Simulation summary

MgCdO2 (Pmmn)
functional: vdW-DF-C09
calculated band gap: 1.07 eV

Al2 La1 Pt5 (I4/mmm)
functional: HSE06
calculated band gap: 0.00 eV

Cu1 In1 Mn2 Te4 (I-42m)
functional: B3LYP
calculated band gap: 2.05 eV

GaAlAsN (R3m)
functional: PBEsol
calculated band gap: 0.00 eV

As5 Ga8 Sb3 (R3m), in the Al<sub>8</sub>As<sub>5</sub>Sb<sub>3</sub> lattice
functional: HISS
calculated band gap: 0.40 eV

cuprite (Cu<sub>2</sub>O), under uniaxial strain of -1.5% in the [110] direction
functional: HSE06
calculated band gap: 2.05 eV
experimental value: unstrained Cu2O (cubic, Pn-3m): band gap 2.17 eV (298 K)

Pb3SeTe2 (C2/c)
functional: HSE06
calculated band gap: 1.01 eV

Bi4 Hf1 Pt4 Ti2 (I-42m)
functional: SCAN
calculated band gap: 0.58 eV

Cs1 Li1 S2 (Imm2)
functional: AM05
calculated band gap: 1.96 eV

Pt1 S3 Se3 Sn2 (P3m1), under uniaxial strain of +1.2% in the [0001] direction
functional: r²SCAN+rVV10
calculated band gap: 0.51 eV

Mg2CdZnTe4 (P-4m2), at 3 GPa
functional: HSE06
calculated band gap: 2.64 eV

Mg4ZnO5 (I4/mmm), +1.2% biaxial strain in the (001) plane
functional: SCAN+rVV10
calculated band gap: 3.40 eV

Al2 Ga2 In1 Sb5 (I-4m2)
functional: LDA
calculated band gap: 0.35 eV

alpha-Sn (Fd-3m), -3% uniaxial strain along [110]
functional: r2SCAN
calculated band gap: 0.00 eV
experimental value: unstrained Sn (α (gray tin), Fd-3m): band gap 0.0 eV (zero-gap)

Ba1 Cu3 O4 (Cmmm), under uniaxial strain of +3% in the [001] direction
functional: r2SCAN
calculated band gap: 0.47 eV

Hf1 O4 Si1 (P-42<sub>1</sub>m)
functional: PBEsol
calculated band gap: 3.07 eV
experimental value: Hf1 O4 Si1 (amorphous): band gap 6.0 eV

Ca1 P2 Ru2 (I4/mmm)
functional: PBEsol+DMFT
calculated band gap: 0.00 eV

Ge1 Ni2 Sc2 (Immm), ε<sub>biax</sub> = +3% in the (010) plane
functional: r²SCAN+rVV10
calculated band gap: 0.00 eV

β-TiBr<sub>3</sub>, pressure: 1 GPa
functional: MS-PBEl
calculated band gap: 0.00 eV

As1 In3 P2 (P-3m1), under uniaxial strain of +0.5% in the [0001] direction
functional: r2SCAN
calculated band gap: 0.00 eV

Sr2HfZrO6 (Pm)
functional: r²SCANh
calculated band gap: 4.97 eV

Ba1 Ge3 Rh1 (Fmm2)
functional: HSE06
calculated band gap: 0.00 eV

Ga2 Te5 (I4/m)
functional: MGGAC
calculated band gap: 1.76 eV
experimental value: Ga2 Te5 (I4/m): smallest direct gap 1.36 eV (film, optical absorption corrected for scattering)

27R-SiC (R3m), -0.8% biaxial strain in the (0001) plane
functional: HSE06
calculated band gap: 2.89 eV
experimental value: unstrained SiC (phase not stated): band gap 2.3 eV (298 K, one of two polymorphs)